Calculated properties

According to PET-OMAD-S (machine-learned potential), AlGaInSb3 (Imm2) has a volume of 30.7 Å3/atom.
According to DFT (PBEsol), 2H-AlN (uniaxially strained by -1.2% along [1-100]) has a volume of 10.4 Å3/atom. When unstrained AlN (P63mc) is measured, the volume is 10.43 Å³/atom (diffraction).
According to DFT (PBE), AlB2-type VB2 (at p = 10 GPa) has a volume of 7.6 Å3/atom. Experiment gives VB2 (P6/mmm) at ambient pressure a volume of 7.93 Å³/atom (295 K, diffraction).
According to DFT (r2SCAN), c-BN has a volume of 5.9 Å3/atom. As measured, it has a volume of 5.91 Å³/atom (diffraction).
According to rSCAN, ordered Si0.5Ge0.5 (P-3m1) has a volume of 21.4 Å3/atom.
According to MEAM (force field), Ti (Fm-3m) (+1.6% biaxial strain in the (111) plane) has a volume of 18.0 Å3/atom. Experiment gives unstrained Ti (P63/mmc) a volume of 17.64 Å³/atom (diffraction).
At the PET-OMat-S (machine-learned potential) level, Cr3Si-type Nb3Sb shows a volume of 18.8 Å3/atom. Experiment gives Nb3Sb (Pm-3n) a volume of 18.19 Å³/atom (diffraction).
According to DFT (LDA), MgKP (P4/nmm) has a volume of 23.9 Å3/atom.
At the rev-vdW-DF2 level, PtRh (P4/mmm) shows a volume of 14.7 Å3/atom.
At the PET-OMat-S (machine-learned potential) level, MoTa2CN2 (Amm2) shows a volume of 11.5 Å3/atom.
At the DFT (PBEsol) level, zincblende CdTe (at p = 8 GPa) shows a volume of 29.5 Å3/atom. Measurements on CdTe (F-43m) at ambient pressure find a volume of 34.01 Å³/atom (diffraction).
At the MS2 level, GaBP2 (P-4m2) shows a volume of 15.8 Å3/atom.
At the PET-OMat-S (machine-learned potential) level, B2AlPSb2 (I-4m2) shows a volume of 19.1 Å3/atom.
According to PW91, TiAl (P-3m1) has a volume of 16.9 Å3/atom.
According to DFT (PBEsol), ordered Mg0.5Cd0.5O (P4/mmm) has a volume of 11.6 Å3/atom.
According to DFT (PBEsol), hexagonal close-packed Lu has a volume of 27.5 Å3/atom. Experiment gives Lu (P63/mmc) a volume of 29.50 Å³/atom (diffraction).
According to DFT (LDA), InNaS2 (R-3m) has a volume of 19.9 Å3/atom. Measurements on it find a volume of 20.76 Å³/atom (diffraction).
At the MACE-MPA-0 (machine-learned potential) level, InB3N4 (P-43m) (+0.75% isotropic strain within the (001) plane) shows a volume of 8.2 Å3/atom.
At the DFT (r2SCAN) level, zincblende GaAs (F-43m) (at p = 8 GPa) shows a volume of 20.8 Å3/atom. In experiments on GaAs (F-43m) at ambient pressure, the volume is 22.59 Å³/atom (diffraction).
At the WC level, YKO2 (R-3m) shows a volume of 15.8 Å3/atom.
According to DFT (r2SCAN), Ag3Sn (Pm-3m) has a volume of 18.9 Å3/atom. As measured, Ag3Sn (Pmmn) has a volume of 18.49 Å³/atom (diffraction).
At the DFT (PBEsol) level, rhombohedral GeTe (+3% isotropic strain within the (11-20) plane) shows a volume of 27.4 Å3/atom. Experiment gives unstrained GeTe (Fm-3m) a volume of 27.16 Å³/atom (diffraction).
According to PW91, NbHfN (P3m1) has a volume of 14.6 Å3/atom.
At the GFN1-xTB (tight binding) level, cubic BAs (uniaxially strained by +0.8% along [001]) shows a volume of 13.1 Å3/atom. When unstrained BAs (F-43m) is measured, the volume is 13.63 Å³/atom (diffraction).